First-principles data

Compound, Space group, Case, Method, Remark, Result, measured
InAlP2, R3m, +3% biaxial strain in the (11-20) plane, r²SCAN, -, min. optical phonon freq. at Γ (imag. as negative) 51.34 cm⁻¹; direction-averaged optical dielectric constant 8.583; static refractive index n(0) averaged over directions 2.930, "InAlP2 (alloy, F-43m): refractive index 2.9251 (film, at 1735.21 nm, spectroscopic ellipsometry at 1.735 µm)"
wurtzite aluminum phosphide, P6_3mc, -, PET-OMat-S (machine-learned potential), -, energy relative to zinc blende 2.91 meV atom⁻¹, -
NiZrF6, R-3, -, GGA-PBEsol, -, B_0 8 GPa, -
MgAg2TiS4, I-42m, -, GGA-PBEsol, -, formation energy per atom -0.84 eV per atom, -
GeSb4STe6, P-3m1, -, TASK, -, hole eff. mass (directional harmonic avg.) 0.090 m₀, -
CuY3N2S2, P-4m2, -, LAK, -, hole eff. mass (directional harmonic avg.) 1.205 m₀, -
PdRh3, P-6m2, -, HSE, -, density of states within about 0.2 eV of the Fermi energy 1.308 states/eV per atom; avg. Fermi velocity v_F 3.886 10⁵ m/s, -
CdHfO3, R3c, -, GGA-PBEsol, -, mean atomic volume 12.7 Å^3/atom, -
bcc vanadium, -, -, WC, -, density of states within about 0.4 eV of the Fermi energy 1.649 states/eV per atom, -
vanadium monoboride (VB), I4_1/amd, -, r²SCAN, -, density of states within about 0.2 eV of the Fermi energy 0.325 states/eV per atom; E − E(Cmcm) 10.61 meV atom⁻¹, -
Pb2STe, R-3m, at 2 GPa, r²SCAN, -, calculated band-gap energy 0.68 eV, -
In2NP, P3m1, -0.75% biaxial strain in the (0001) plane, DFT-LDA, -, elastic strain energy 1.097 meV atom⁻¹; mean biaxial stress (tension positive) -1.234 GPa, -
GaAlIn2Sb4, Cm, -, SevenNet-0 (machine-learned potential), without LO-TO splitting, highest Γ-point phonon frequency 280 cm⁻¹, -
Pb2Cd2S3Te, Pm, "+4.5% uniaxial strain along [010], other dimensions held", r²SCAN, -, ε_s 20.4, -
CdZn2S3, Imm2, -, r²SCAN, without LO-TO splitting, highest Γ-point phonon frequency 326 cm⁻¹, -
IrNiSn4, P4/mmm, -, GGA-PBEsol, -, B_0 111 GPa, -